{"formula": "farringtonite magnesium phosphate", "sg": "P2_1/c", "xc": "DFT-HSE06", "calculated minimum direct band gap [eV]": 7.15}
{"formula": "ZnGeN2", "sg": "Pmc21", "xc": "DFT-HSE06", "calculated minimum direct band gap [eV]": 2.73, "measured": "ZnGeN2 (Pna21): band gap 3.3 eV (approximate value)"}
{"formula": "lithium hexafluoroferrate (Li3FeF6)", "sg": "Fm-3m", "xc": "r2SCAN+U", "calculated minimum direct band gap [eV]": 3.73}
{"formula": "Na2BeSe2", "sg": "Ibam", "xc": "DFT-HSE06", "calculated minimum direct band gap [eV]": 3.97}
{"formula": "BiInTeSe2", "sg": "R3m", "xc": "HSE06+D3", "calculated minimum direct band gap [eV]": 0.96, "D_calc [g/cm3]": 7.51, "energy relative to the most stable decomposition products [meV/atom]": 8}
{"formula": "TiWO2F6", "sg": "Amm2", "xc": "DFT-HSE06", "calculated minimum direct band gap [eV]": 4.36}
{"formula": "lithium beryllium silicate (Li2BeSiO4)", "sg": "I-4", "xc": "DFT-r2SCAN", "calculated minimum direct band gap [eV]": 7.40}
{"formula": "Ge3As2Te6", "sg": "R-3m", "xc": "DFT-HSE06", "calculated minimum direct band gap [eV]": 0.42}
{"formula": "PbBi2Po2S2", "sg": "R-3m", "xc": "DFT-HSE06", "calculated minimum direct band gap [eV]": 0.48}
{"formula": "RbSO3Br", "sg": "P-3m1", "xc": "DFT-HSE06", "calculated minimum direct band gap [eV]": 5.44}
{"formula": "Sr3As11P3", "sg": "P2_1", "xc": "DFT-HSE06", "calculated minimum direct band gap [eV]": 1.86}
{"formula": "Cs2LiAuO2", "sg": "Fmmm", "xc": "DFT-HSE06", "calculated minimum direct band gap [eV]": 2.93}
{"formula": "TlYSe2", "sg": "R-3m", "xc": "DFT-HSE06", "calculated minimum direct band gap [eV]": 2.58}
{"formula": "Sb2As2S5I2", "sg": "C2", "xc": "DFT-HSE06", "calculated minimum direct band gap [eV]": 2.26}
{"formula": "ZnSeS2", "sg": "Ama2", "xc": "DFT-HSE06", "calculated minimum direct band gap [eV]": 1.88}
{"formula": "BiAl2S4", "sg": "P4/nnc", "xc": "DFT-HSE06", "calculated minimum direct band gap [eV]": 3.46}
{"formula": "LiCo2FeO4", "sg": "I-42m", "xc": "r2SCAN+U", "calculated minimum direct band gap [eV]": 2.51}
{"formula": "thorium nitride fluoride (ThNF)", "sg": "R-3m", "xc": "DFT-HSE06", "calculated minimum direct band gap [eV]": 3.27, "D_calc [g/cm3]": 9.40, "energy relative to the most stable decomposition products [meV/atom]": -129, "measured": "band gap 3.0 eV (approximate experimental value)"}
{"formula": "Pb2Sn2S3I2", "sg": "P-3m1", "xc": "DFT-HSE06", "calculated minimum direct band gap [eV]": 1.03}
{"formula": "PbLuInS4", "sg": "Pnma", "xc": "DFT-HSE06", "calculated minimum direct band gap [eV]": 2.76, "D_calc [g/cm3]": 6.44}
{"formula": "YZnAsO", "sg": "P4/nmm", "xc": "DFT-HSE06", "calculated minimum direct band gap [eV]": 1.81, "measured": "band gap 1.9 eV (optical)"}
{"formula": "Ca3N2H4", "sg": "R-3m", "xc": "DFT-HSE06", "calculated minimum direct band gap [eV]": 3.86}
{"formula": "gallium(I) tetrachloroaluminate (GaAlCl4)", "sg": "Pnna", "xc": "DFT-HSE06", "calculated minimum direct band gap [eV]": 5.48}
{"formula": "β-gallium oxide", "sg": "C2/m", "xc": "DFT-HSE06", "calculated minimum direct band gap [eV]": 4.17, "D_calc [g/cm3]": 5.91, "energy relative to the most stable decomposition products [meV/atom]": -320, "measured": "smallest direct gap 4.9 eV (β, ARPES), density 5.88 g/cm³ (β, X-ray density)"}